Calculated properties

Mg2Ga (10-10) (space group P-62m), 6.7 Å thin film | HSE06 hybrid DFT (remark: doubtful) | DOS within ~0.2 eV of EF: 0.218 states/eV per atom
Ta5As2P3 (space group P-6m2), neutral P-on-As antisite, 30-atom cell, from the pure elements | BEEF-vdW (remark: doubtful: it includes the strain energy of another functional's geometry) | E_f: -0.84 eV
SrSc4Ni5 (space group P4/mmm) | r²SCAN+rVV10 | E_form: -0.33 eV atom⁻¹
MnSbTe (space group P3m1) | rVV10 | compression modulus: 36 GPa
Pd5Zn (space group P-62m), neutral vacancy on the Zn sublattice, 36-site supercell, μ_Pd at the Pd-rich limit | SevenNet-0 (machine-learned potential) | E_f: 1.04 eV
Ga3AlSeTe5 (010) (space group Cm), 4.1 Å thin film | r2SCAN meta-GGA | surface energy σ: 0.26 J/m²
HgZn2O3 (space group Fdd2), (010) surface, 15.3 Å film | r2SCAN meta-GGA | EA: 5.22 eV
zincblende magnesium telluride, Hf replacing Mg, 1/16 substitution | r²SCAN+D3(BJ)-ATM | calculated max. energy gap near EF: 2.457 eV | calculated energy gap between occupied and unoccupied states: 0.547 eV [measured: undoped MgTe (F-43m): band gap 3.6 eV]
Ir3RhSi4 (space group Pm), neutral Ir self-interstitial, 32-atom simulation cell, with respect to the elemental phases | DFT-LDA (remark: doubtful: it includes the strain energy of another functional's geometry) | E_f: 2.46 eV
AlB2PAs2 (space group Imm2), (100) surface, 7.0 Å film | SCAN | EA: 4.85 eV
Sc4In3AlN8 (space group Pm) | DFT-LDA | calculated max. energy gap near EF: 1.023 eV | calculated energy gap between occupied and unoccupied states: 1.023 eV
Ta8V (100) (space group I4/mmm), 9.7 Å thin film | HSE06 hybrid DFT (remark: doubtful: it includes the strain energy of another functional's geometry) | surface energy σ: 2.43 J/m²
NiBi2O6 (001) (space group P42/mnm), 9.8 Å thin film | HSE06 hybrid DFT | net spin moment: 0.00 Bohr magnetons per atom
Ga8NAs7 (space group R3), neutral vacancy on the Ga sublattice (site 3 of 4), 32-atom simulation cell, with respect to the elemental phases | DFT-LDA (remark: doubtful: it includes the strain energy of another functional's geometry) | E_f: 1.80 eV
ordered Sn0.5Ge0.25Si0.25 (space group I212121), P replacing Sn (next to 2 Ge and 2 Sn), 1/16 substitution | BLYP | calculated energy gap between occupied and unoccupied states: 0.000 eV
V2MoRu3 (space group P4/mmm), (101) surface, 11.1 Å film | DFT (PBEsol) | mean nearest-neighbor separation: 2.476 Å | distance between the top and bottom atomic planes of the slab: 10.33 Å | minimum atomic pair distance r_min: 2.335 Å